First-principles data

Formula  Space group  System  Method  Remark  Result  observed
Nb2MoCN2  P-6m2, #187  -  MACE-MPA-0 (machine-learned potential)  -  frequency of the lowest Γ-point optical mode (negative values denote imaginary frequencies) 104.7 cm⁻¹  -
RuIrAgMo  P3m1, #156  cell parameters taken from RuIrAgCu  DFT (PBEsol)  -  ρλ perpendicular to the c-axis 5.942 10⁻¹⁶ Ω m²; ρλ product along [001] 13.33 10⁻¹⁶ Ω m²  -
Ti2CuAl  P4/mmm, #123  -  DFT (PBE)  -  cell volume per atom 15.2 Å^3/atom  -
Al4AsSb3  P-4m2, #115  -  PET-MAD-S 1.6 (machine-learned potential)  -  elastic modulus C44 41.10 GPa; ν (Hill average) 0.260; empirically estimated Vickers hardness 4.682 GPa; longitudinal wave velocity of the polycrystalline aggregate 4.835 km s⁻¹; speed of sound (shear waves, polycrystal) 2.753 km s⁻¹; Debye temperature derived from elastic moduli 300.7 K  -
In2AlP2As  I-4m2, #119  -  PBE+D3  -  harmonic mean of the directional hole effective masses 0.152 m₀  -
TiVRu2  Fm-3m, #225  -  LAK  -  cell volume per atom 14.4 Å^3/atom  -
Ge3Si  P-4m2, #115  (001) biaxial strain, ε = +1.5%  r2SCAN meta-GGA  -  strain energy 4.565 meV atom⁻¹; average in-plane stress (tensile positive) 2.259 GPa  -
TiTaW2  P4mm  -  r2SCAN meta-GGA  -  (ρλ)_avg over directions 6.156 10⁻¹⁶ Ω m²; ρλ perpendicular to the c-axis 5.396 10⁻¹⁶ Ω m²; ρλ product along [001] 8.572 10⁻¹⁶ Ω m²; ν (Hill average) 0.353; longitudinal wave velocity of the polycrystalline aggregate 4.508 km s⁻¹; speed of sound (shear waves, polycrystal) 2.148 km s⁻¹  -
nickel disilicide (NiSi2)  Fm-3m, #225  P = 15 GPa  DFT (PBEsol)  -  cell parameter a 5.251 angstrom; calculated density 5.270 g cm⁻³; mean nearest-neighbor separation 2.274 angstrom; shortest center-to-vertex distance in the Si coordination polyhedron 2.274 angstrom; largest Si–ligand distance in the first coordination shell 2.274 angstrom; relative change in volume ΔV/V0 -7.552 %  NiSi2 (Fm-3m) at ambient pressure: density 4.83 g/cm³; NiSi2 (fluorite, Fm-3m) at ambient pressure: a = 5.395 Å
zirconium monosulfide (ZrS)  P4/nmm, #129  -  MACE-MPA-0 (machine-learned potential)  -  cell volume per atom 18.1 Å^3/atom  volume 19.88 Å³/atom (diffraction)
cubic BAs  F-43m  at 3 GPa  DFT (PBEsol)  -  cell parameter a 4.748 angstrom; calculated density 5.319 g cm⁻³; mean nearest-neighbor separation 2.056 angstrom; shortest center-to-vertex distance in the As coordination polyhedron 2.056 angstrom; largest As–ligand distance in the first coordination shell 2.056 angstrom; relative change in volume ΔV/V0 -2.017 %  BAs (cubic, F-43m) at ambient pressure: a = 4.777 Å (298 K); BAs (zincblende, F-43m) at ambient pressure: density 5.22 g/cm³ (300 K)
ZrIrSi3  I4mm  -  DFT (PBE)  -  electronic density of states near the Fermi level (within about 0.2 eV) 0.413 states/eV per atom; GH 33.55 GPa; Hill-averaged Young's modulus 93.62 GPa; elastic modulus C11 181.6 GPa; elastic modulus C12 138.7 GPa; elastic modulus C13 111.0 GPa  -
tetragonal barium molybdate  -  -  DFT (PBEsol)  -  cell parameter a 5.576 angstrom; c-axis length 12.61 angstrom; calculated density 5.036 g cm⁻³; mean nearest-neighbor separation 1.932 angstrom  a = 5.56, c = 12.76 Å (scheelite), density 4.975 g/cm³ (scheelite)
InScN2  R3m  -  r2SCAN meta-GGA  -  harmonic mean of the directional hole effective masses 0.932 m₀  -
KLiBr2  P4/mmm, #123  -  DFT (PBE)  doubtful: the cell and its end members may not have kept one structure  enthalpy of mixing ΔH_mix from the Fm-3m end members LiBr and KBr 129.8 meV atom⁻¹  -
Al2PSb  P-4m2, #115  P = 1 GPa  DFT (PBE)  doubtful  electron effective mass 0.20 m₀  -